First-principles data

crystal	symmetry	system	method	result	measured
gallium aluminum oxide (Ga3AlO6)	#8	shear strain of +2.25% between the [100] and [010] directions	HSE06@PBE	theoretical energy band gap 4.48 eV	Al0.5Ga1.5O3 (alloy, monoclinic beta, C2/m): band gap 5.15 eV (film, XPS energy loss onset)
V2O3	R-3m	+1.6% biaxial strain in the (0001) plane, other dimensions held	GGA-PBE	N(E) within ~0.2 eV of E_F 0.448 states/eV per atom	-
intermetallic PtIrCu2	#160	-	optB88-vdW	E_f 0.04 eV/atom	-
Ga5P4As	#160	+0.8% strain applied along the [1-100] axis	GGA-PBEsol	strain averaged over the two transverse directions -0.180 %	-
tantalum niobium nitride (TaNbN2)	#12	-	DFT-LDA	theoretical energy band gap 0.00 eV	-
Mg2SnGeN4	#7	under biaxial strain of +1.5% in the (100) plane	GGA-PBE	theoretical energy band gap 1.52 eV	-
tetragonal perovskite PbTiO3	-	-	GW (G0W0 from PBE)	theoretical energy band gap 3.25 eV	-
titanium vanadium nitride (TiV2N3)	#139	-	PET-MAD-S 1.6 (machine-learned potential)	E_f -1.46 eV/atom	-